Computed values

Q: What does hybrid DFT (HSE06) give for a 2D slab of zinc gallate?
A: The IP is 6.70 eV.

Task: estimate the DFT-PBEsol result for TiMoRh3Co3 (space group P4mm).
Answer: frequency of the lowest Γ-point optical mode (negative values denote imaginary frequencies) 149.4 cm-1

Q: What does DFT-PBEsol give for Pb₂HgS₂Te (space group P3m1)?
A: The average volume per atom is 30.0 A^3/atom.

Task: estimate the GFN1-xTB (tight binding) result for tungsten disulfide (space group P6₃/mmc) (biaxially strained by +2% in the (0001) plane, cell otherwise fixed).
Answer: energy relative to the unstrained structure 9.989 meV/atom and mean in-plane stress σ∥ (positive = tensile) 4.509 GPa

Task: estimate the PET-OMat-S+D3(BJ) (machine-learned potential) result for Cd₃SeTe₂ (space group Imm2).
Answer: average volume per atom 32.6 A^3/atom

Q: What does MACE-MPA-0 (machine-learned potential) give for Ti₃Co₃GeSi₂ (space group P-62m) (remark: without LO-TO splitting)?
A: The maximum zone-center phonon frequency (no LO-TO splitting) is 409 cm-1.

Task: estimate the DFT-PBEsol result for Sc2GaAlO6 (space group R3).
Answer: ΔEf -3.06 eV atom⁻¹

Task: estimate the r²SCAN+rVV10 result for boron nitride (space group Fmm2) (uniaxial strain ε = -1% along [010]).
Answer: average volume per atom 8.8 A^3/atom
In experiments on unstrained BN (F-43m), the volume is 5.91 Å³/atom (diffraction).

Task: estimate the DFT-PBEsol result for ZrNi (space group R-3m) (at 7.5 GPa).
Answer: D_calc 7.662 g cm⁻³, mean nearest-neighbour distance 2.559 Å and shortest Ni nearest-neighbor distance 2.559 Å

Task: estimate the DFT-PBEsol result for SrCaZr2O6 (space group P4/mmm).
Answer: calculated direct band gap 3.324 eV

Task: estimate the MACE-MPA-0 (machine-learned potential) result for zinc-blende cadmium sulfide (space group F-43m) (remark: doubtful: it includes the strain energy of another functional's geometry).
Answer: ΔEf -0.64 eV atom⁻¹
Measurements on it find a formation enthalpy of -147.6 kJ/mol (powder, 298 K, oxide melt drop solution calorimetry).

Q: What does DFT (LDA) give for Cd₆ZnS₇ (space group I-4m2) (biaxially strained by -3% in the (110) plane)?
A: The directionally averaged hole effective mass (harmonic mean) is 0.263 m₀, the energy relative to the unstrained structure is 8.292 meV/atom and the mean in-plane stress σ∥ (positive = tensile) is -1.851 GPa.

Q: What does DFT (LDA) give for Si₂CGe (space group Pmn2₁)?
A: The calculated band gap is 0.00 eV.

Q: What does DFT (LDA) give for a 2D slab of ordered GaTe₀.₅Se₀.₅ (remark: doubtful)?
A: The E_vac − E_CBM is 4.23 eV.

Q: What does PBE+U give for K₂NiSi₂O₆ (space group Fdd2)?
A: The net magnetization is 0.18 μ_B/atom.

Task: estimate the DFT-PBEsol result for YBiSbO₄Br (space group I4/mmm) (biaxially strained by +0.75% in the (001) plane).
Answer: calculated band gap 0.77 eV